DFT results

Calculations on Rb2PtC2 (space group P-3m1) with r²SCAN yield a D_calc of 4.930 g/cm^3, a mean NN distance of 2.164 Å, a unit-cell edge length a of 5.400 Å, a c-axis lattice parameter of 5.203 Å and a mean distance between the rubidium site and the 9 closest atoms of 3.396 Å. Experiment gives Rb2PtC2 (P-3m1) a = 5.369, c = 5.224 Å (diffraction).
With GGA-PBEsol, we obtain for Au₂Ag₃Cu₃ (space group P4mm) (remark: doubtful) a DOS within ~0.2 eV of E_F of 0.241 states/eV per atom.
With GGA-PBEsol, we obtain for strontium magnesium tungstate (Sr₂MgWO₆) (space group I4/m) (-1% biaxial strain in the (001) plane) an average volume per atom of 12.1 Å³ per atom.
Calculations on V₂HfMoSe₈ (space group Cmmm) with GGA-PBE yield an average volume per atom of 22.7 Å³ per atom.